PbCdS2 (space group P3m1) was studied in DFT-PBE, where its lattice parameter along the a axis equals 4.259 Å, its length of lattice vector c equals 7.819 Å, its crystallographic density Dx equals 5.188 g cm⁻³, its mean nearest-neighbor separation equals 2.641 Å, its min. S–1NN distance equals 2.572 Å and its distance from S to its farthest first-shell neighbor equals 2.787 Å.
Within DFT-PBE, Ag7CuNi4Sn4 (space group Pm) (-1% biaxial strain in the (010) plane) is found to have a lattice parameter along the a axis of 5.752 Å, a b of 4.493 Å, a length of lattice vector c of 10.51 Å, a crystallographic density Dx of 9.472 g cm⁻³, a mean nearest-neighbor separation of 2.684 Å and a min. Ag–1NN distance of 2.672 Å.
Mg7V (space group No. 139) (biaxially strained by +1.2% in the (110) plane) was studied in DFT-PBE, where its lattice parameter along the a axis equals 6.270 Å, its length of lattice vector c equals 8.818 Å, its crystallographic density Dx equals 2.118 g cm⁻³, its mean nearest-neighbor separation equals 3.105 Å, its min. Mg–1NN distance equals 3.105 Å and its distance from Mg to its farthest first-shell neighbor equals 3.148 Å.
Within DFT-PBEsol, Ag2PbP2O7 (space group No. 2) (-2% [100] uniaxial strain) is found to have a lattice parameter along the a axis of 5.178 Å, a b of 6.803 Å, a length of lattice vector c of 10.32 Å, a crystallographic density Dx of 6.082 g cm⁻³, a mean nearest-neighbor separation of 1.729 Å and a min. O–1NN distance of 1.514 Å. As measured, Ag2PbP2O7 (P-1) has a = 5.502, b = 7.008, c = 10.018 Å (diffraction, on the paper's own axes).
In2Al2O3S3 (space group No. 146) (pressurized to 5 GPa) was studied in DFT-PBE, where its lattice parameter along the a axis equals 5.712 Å, its length of lattice vector c equals 15.20 Å, its crystallographic density Dx equals 4.962 g cm⁻³, its mean nearest-neighbor separation equals 2.143 Å, its min. In–1NN distance equals 2.359 Å and its distance from In to its farthest first-shell neighbor equals 2.653 Å.
TaNbC (space group No. 156) (P3m1 ordering, 50% unlike pairs) was studied in DFT-PBE, where its lattice parameter along the a axis equals 3.127 Å, its length of lattice vector c equals 24.88 Å, its crystallographic density Dx equals 11.27 g cm⁻³ and its mean nearest-neighbor separation equals 2.195 Å.
Within DFT-PBEsol, Ta3Ru2 (space group P4/mmm) is found to have a lattice parameter along the a axis of 3.185 Å, a length of lattice vector c of 15.68 Å, a crystallographic density Dx of 15.56 g cm⁻³, a mean nearest-neighbor separation of 2.736 Å, a min. Ru–1NN distance of 2.713 Å and a distance from Ru to its farthest first-shell neighbor of 3.270 Å.
Within DFT-PBE, NbWCN (space group No. 156) is found to have a lattice parameter along the a axis of 2.942 Å, a length of lattice vector c of 5.763 Å, a crystallographic density Dx of 11.64 g cm⁻³, a mean nearest-neighbor separation of 2.203 Å, a min. Nb–1NN distance of 2.269 Å and a distance from Nb to its farthest first-shell neighbor of 2.273 Å.
Within DFT-PBE, Ga2CO (space group No. 156) is found to have a lattice parameter along the a axis of 3.338 Å, a length of lattice vector c of 5.318 Å, a crystallographic density Dx of 5.420 g cm⁻³, a mean nearest-neighbor separation of 1.990 Å, a min. Ga–1NN distance of 1.956 Å and a distance from Ga to its farthest first-shell neighbor of 2.158 Å.
W2GeSi3 (space group No. 38) was studied in DFT-PBEsol, where its lattice parameter along the a axis equals 4.567 Å, its b equals 4.571 Å, its length of lattice vector c equals 7.910 Å, its crystallographic density Dx equals 10.55 g cm⁻³, its mean nearest-neighbor separation equals 2.608 Å and its min. W–1NN distance equals 2.608 Å.
Within DFT-PBE, NiAs-type MnSb (space group No. 194) (biaxially strained by -1% in the (0001) plane) is found to have a lattice parameter along the a axis of 4.052 Å, a length of lattice vector c of 5.634 Å, a crystallographic density Dx of 7.325 g cm⁻³, a mean nearest-neighbor separation of 2.731 Å, a min. Mn–1NN distance of 2.731 Å and a distance from Mn to its farthest first-shell neighbor of 2.817 Å. Experimentally, unstrained MnSb (NiAs type, P63/mmc) has a = 4.12, c = 5.78 Å (composition may deviate from nominal). Experimentally, unstrained MnSb (hexagonal, P63/mmc) has a density of 6.9 g/cm³ (298 K).
Within DFT-PBEsol, Hf2Ag (space group No. 139) is found to have a lattice parameter along the a axis of 3.178 Å, a length of lattice vector c of 11.84 Å, a crystallographic density Dx of 12.92 g cm⁻³, a mean nearest-neighbor separation of 2.974 Å, a min. Ag–1NN distance of 2.974 Å and a distance from Ag to its farthest first-shell neighbor of 3.178 Å.
ScInSi2O7 (space group No. 5) was studied in DFT-PBEsol, where its lattice parameter along the a axis equals 6.570 Å, its b equals 8.581 Å, its length of lattice vector c equals 4.717 Å, its crystallographic density Dx equals 4.197 g cm⁻³ and its mean nearest-neighbor separation equals 1.720 Å.
Within DFT-PBE, RbZn4As3 (space group P4/mmm) (+0.75% biaxial strain in the (001) plane) is found to have a lattice parameter along the a axis of 4.247 Å, a length of lattice vector c of 10.43 Å, a crystallographic density Dx of 5.045 g cm⁻³, a mean nearest-neighbor separation of 2.698 Å, a min. Zn–1NN distance of 2.529 Å and a distance from Zn to its farthest first-shell neighbor of 2.677 Å. Measurements on unstrained RbZn4As3 (P4/mmm) find a = 4.171, c = 10.355 Å (200 K, diffraction).
Gd3Ag2ZnGa8 (space group No. 71) was studied in PBE+U, where its lattice parameter along the a axis equals 4.352 Å, its b equals 9.523 Å and its length of lattice vector c equals 13.13 Å.
BaNi2P2O8 (space group No. 148) was studied in DFT-PBEsol, where its lattice parameter along the a axis equals 4.768 Å, its length of lattice vector c equals 23.24 Å, its crystallographic density Dx equals 4.842 g cm⁻³, its mean nearest-neighbor separation equals 1.724 Å, its min. O–1NN distance equals 1.525 Å and its distance from O to its farthest first-shell neighbor equals 1.567 Å. When it is measured, a = 4.811, c = 23.302 Å (173 K, diffraction).